First-principles data

At the SevenNet-0 (machine-learned potential) level, TaV₃N₄ (No. 25) shows an average volume per atom of 9.5 Å³/atom. At the PBEsol level, Ti (titanium) (No. 191) shows a longitudinal wave speed c_L in a polycrystal of 6.512 km s⁻¹, a transverse elastic wave velocity in the polycrystal of 3.628 km s⁻¹ and a Debye temperature Θ_D from the average sound velocity of 472.7 K. When Ti (P63/mmc) is measured, the longitudinal speed of sound is 6260 m/s (293 K) and the transverse speed of sound is 3.12 km/s (commercially pure). When Ti (hcp, P63/mmc) is measured, the Debye temperature is 425 K (calorimetric, low-temperature limit, critically evaluated). According to LDA, Ta₂O₅ (tantalum pentoxide) (No. 139) (P = 1.5 GPa) has a CBM effective mass of 0.36 mₑ. According to PBE, Ge5Si9 (R3m) has a ΔH_f of 0.02 eV/atom. At the revPBE level, Ta₂MoVC₄ (No. 166) (+1.5% (0001) biaxial strain) shows a DOS within ~0.2 eV of E_F of 0.354 states/eV per atom. At the PBE level, TeSe₂ (No. 96) (+1% (110) biaxial strain) shows an average volume per atom of 32.7 Å³/atom. According to PBEsol, a two-dimensional structure of NbSeSI₂ has an electron affinity (EA) of 3.83 eV. At the PBE level, PtNi₄Zn₅ (No. 12) (uniaxially strained by -3% along [100]) (remark: doubtful: it includes the strain energy of another functional's geometry) shows an E_strained − E_unstrained of 7.802 meV atom⁻¹. At the SevenNet-0 (machine-learned potential) level, Hf₃NbO₈ (No. 38) shows a ΔH_f of -3.21 eV/atom. According to optB88-vdW, NbSTe (R3m) has a ΔH_f of -0.82 eV/atom. At the SevenNet-l3i5 (machine-learned potential) level, LiNbCl6 (R-3) shows a single-crystal elastic constant C44 of 7.42 GPa, a Voigt-Reuss-Hill Poisson ratio ν_VRH of 0.200, a longitudinal wave speed c_L in a polycrystal of 2.778 km s⁻¹, a transverse elastic wave velocity in the polycrystal of 1.701 km s⁻¹ and a Debye temperature Θ_D from the average sound velocity of 188.8 K. At the PBEsol level, TiNb₂MoN₄ (No. 156) (+1% (112̄0) biaxial strain) shows a DOS within ~0.2 eV of E_F of 0.371 states/eV per atom, an E_strained − E_unstrained of 4.650 meV atom⁻¹ and an average in-plane stress (tensile positive) of 7.023 GPa. At the r²SCAN+D3(BJ) level, Ti3CN2 (C2/m) shows a ΔH_f of -1.74 eV/atom. At the PBE+U level, Fe₆HgO₈ (No. 225) shows a magnetization M of 1.47 μ_B/atom. At the PBEsol level, Rb₄PdPtC₄ (No. 12) (applied [010]–[100] shear of +1.5%) (remark: doubtful) shows a reciprocal of the direction-averaged inverse hole effective mass of 0.531 mₑ. At the PW91 level, HfZrTi₂O₈ (No. 119) (remark: doubtful: it includes the strain energy of another functional's geometry) shows a ΔH_f of -3.22 eV/atom. According to r²SCAN, alpha-iron (+1.5% (001) biaxial strain) has a magnetization M of 2.61 μ_B/atom. Experimentally, unstrained Fe (Im-3m) has a saturation moment per atom of 2.216 μB (extrapolated to 0 K). According to PBEsol, Ge₂Si₂C (No. 160) (-3% (0001) biaxial strain, out-of-plane dimension fixed) (remark: doubtful) has an E_strained − E_unstrained of 20.85 meV atom⁻¹. According to PET-OMat-S (machine-learned potential), MnFePd3Ni3 (P-4m2) (+0.5% biaxial strain in the (001) plane) has an average volume per atom of 13.2 Å³/atom. At the PBE level, GeAl2SnO6 (R3) shows a ΔH_f of -2.01 eV/atom. According to PBE+U, Ba₂GdInTe₅ (No. 36) has a ΔH_f of -1.55 eV/atom. According to PBEsol, zincblende mercury selenide (No. 216) (+1.2% (001) biaxial strain) (remark: without LO-TO splitting) has a highest-frequency Γ mode without LO–TO splitting of 125 cm⁻¹. Experiment gives unstrained HgSe (F-43m) a highest zone-centre phonon of 132 cm⁻¹ (far-infrared reflectivity). At the PET-OMat-S (machine-learned potential) level, SbFeO₃ (No. 161) (+1% (0001) biaxial strain) shows an average volume per atom of 14.0 Å³/atom. According to SCAN, Sr₂TiSnO₆ (No. 123) (remark: doubtful) has a reciprocal of the direction-averaged inverse hole effective mass of 1.138 mₑ.